First-principles data

When TiSiC2 [P3m1] (pressurized to 6 GPa) is calculated with PBEsol, the V/N is 11.1 A^3/atom.
We ran rev-vdW-DF2 on ScNaF4 [P4/mmm] and found that its V/N is 11.8 A^3/atom. When ScNaF4 (P31) is measured, the volume is 12.50 Å³/atom (293 K, diffraction).
We ran r2SCAN+D3(BJ) on rock salt ZrN (-3% isotropic strain within the (111) plane) and found that its D(E) averaged from about 0.2 eV below to about 0.2 eV above EF is 0.301 states/eV per atom, its mean magnitude of the group velocity on the Fermi surface is 10.40 10⁵ m/s, its isotropically averaged Drude plasma energy is 8.868 eV, its Drude ħω_p (ab-plane component) is 8.929 eV, its Drude plasma energy ħω_p along the c axis is 8.745 eV and its bulk resistivity × MFP, directional mean is 6.925 10⁻¹⁶ Ω m². Experimentally, ZrN (Fm-3m) has a plasma energy of 7.66 eV (film, 295 K, Drude-Lorentz fit to published optical spectra), a plasma energy of 8.07 eV (at room temperature, by spectroscopic ellipsometry, on an epitaxial film) and a plasma energy of 8.08 eV (film, Drude-Lorentz fit to a published dielectric function).
We ran r²SCAN on AgTaTiC [R3m] and found that its D(E) averaged from about 0.2 eV below to about 0.2 eV above EF is 0.371 states/eV per atom, its mean magnitude of the group velocity on the Fermi surface is 2.435 10⁵ m/s, its isotropically averaged Drude plasma energy is 1.989 eV, its Drude ħω_p (ab-plane component) is 2.143 eV, its Drude plasma energy ħω_p along the c axis is 1.637 eV and its bulk resistivity × MFP, directional mean is 41.52 10⁻¹⁶ Ω m².
We ran LAK on AlFeGe [P4/nmm] (+2.25% shear, axes [110] and [001]) and found that its D(E) averaged from about 0.2 eV below to about 0.2 eV above EF is 0.486 states/eV per atom.
We ran r2SCAN+D3(BJ) on TiZrHfO6 [P3m1] and found that its heat of formation is -3.32 eV/atom.
We ran LDA on TiO [P-62m] (+4.5% isotropic strain within the (0001) plane) and found that its calculated E_gap is 0.00 eV.
We ran r²SCAN on Al3NPAs [Imm2] (+0.5% uniaxial strain along [010]) and found that its strain energy is 0.203 meV per atom and its applied uniaxial stress (σ > 0 for tension) is 0.774 GPa.